Computed values

| formula | symmetry | functional | remark | ω_max(Γ) [cm^-1] | observed |
|---|---|---|---|---|---|
| CsCl-type TlBr | Pm-3m | r2SCAN-L | without LO-TO splitting | 36 | zone-centre TO phonon 43 cm⁻¹ (table mostly at 300 K) |
| rutile magnesium fluoride | - | PET-OMAD, harmonic, on a structure that the potential relaxed and DFT didn't | without LO-TO splitting | 500 | highest zone-centre phonon 515 cm⁻¹ (polarized Raman scattering at room temperature) |
| LiNiPO4 | Pnma | vdW-DF2 | without LO-TO splitting | 1027 | - |
| silver gallium telluride | I4̄2d, tetragonal | LDA | without LO-TO splitting | 206 | - |
| Bi₂Mo₂O₉ | P2₁/c, monoclinic | PET-OMat, harmonic, on a structure that the potential relaxed and DFT didn't | without LO-TO splitting | 863 | - |